Simulation summary

[PBEsol] Ti₄MnSe₈ [C2/m]: N(E) within ~0.4 eV of EF = 0.515 states/eV per atom, DOS spin polarization near EF = -7.55 %, maximum spin magnetic moment on a single atom = 3.322 μB
[r2SCAN] Lu₂Co₃NiSi₄ [Ibam], Ibam-type order, 25% pairs of dissimilar atoms: N(E) within ~0.4 eV of EF = 0.546 states/eV per atom, ΔE vs. C222 order = -5.151 meV atom⁻¹
[vdW-DF2] Sr3Sc2TiO9 [P-3m1]: N(E) within ~0.4 eV of EF = 0.702 states/eV per atom
[r2SCAN] La₆TiNbBi₁₀ [P-31m]: N(E) within ~0.4 eV of EF = 0.503 states/eV per atom
[WC] Ca₃HfCrO₇ [I4mm]: N(E) within ~0.4 eV of EF = 0.270 states/eV per atom, DOS spin polarization near EF = 99.62 %, maximum spin magnetic moment on a single atom = 1.768 μB
[LDA] InB6N4As3 [Imm2], -2.4% biaxial strain in the (010) plane: N(E) within ~0.4 eV of EF = 0.067 states/eV per atom
[OFR2] HfTiPd₄ [P4₂/mmc]: N(E) within ~0.4 eV of EF = 0.585 states/eV per atom
[r2SCAN] AlB2-type TaB2 [P6/mmm]: N(E) within ~0.4 eV of EF = 0.324 states/eV per atom, G_VRH = 202.8 GPa, aggregate Young's modulus Y (VRH) = 501.2 GPa, elastic tensor component C11 = 622.8 GPa, elastic tensor component C12 = 149.7 GPa, elastic tensor component C13 = 213.2 GPa [experiment: shear modulus 228 GPa (powder), Young's modulus 550 GPa]
[r2SCAN+rVV10] Ga₂AlN₂As [P6₃mc]: N(E) within ~0.4 eV of EF = 0.151 states/eV per atom
[HSE06+D3(BJ)] Zr₂TiMoS₈ [P-3m1]: N(E) within ~0.4 eV of EF = 0.129 states/eV per atom
[PBEsol] Sn8Ge7Si [P3m1], +1.5% biaxial strain in the (11-20) plane: N(E) within ~0.4 eV of EF = 0.169 states/eV per atom, energy difference ΔE with respect to the unstrained lattice = 3.522 meV atom⁻¹, average in-plane stress (tensile positive) = 1.446 GPa
[HSE12] Fe₂Pt₅Zn [I4/mmm], antiferromagnetic order between adjacent (110) planes: N(E) within ~0.4 eV of EF = 0.361 states/eV per atom, maximum spin magnetic moment on a single atom = 3.805 μB